Calculated properties

When Mg substituting for Hf in SrHfO3 [Pnma] (1 in 8) is calculated with MS0, the computed largest energy gap near the Fermi level is 4.286 eV and the computed HOMO-LUMO energy gap ΔEHL is 0.000 eV. When SrHfO3 (Pnma) is measured, the band gap is 6.1 eV (film, spectroscopic ellipsometry).

We ran DFT-HSE06 on a neutral Pt_{i} center in IrPtZr4 [P4/mcc] (24-atom host supercell, chemical potentials taken from the elemental phases) (remark: doubtful: it includes the strain energy of another functional's geometry) and found that its formation energy is 0.04 eV.

When Hf3NiGe2 [Pnma] is calculated with MACE-MPA-0 (machine-learned potential), the B0 is 127 GPa.

We ran DFT-r2SCAN on an Y_{Ba} center in BaCu [R-3m] (1 out of 14) and found that its a-axis lattice constant is 4.417 Å, its lattice parameter c is 24.83 Å, its mean distance between the dopant and its 6 nearest neighbours is 2.935 Å and its ΔV/V (per-atom volumes) is -2.445 %.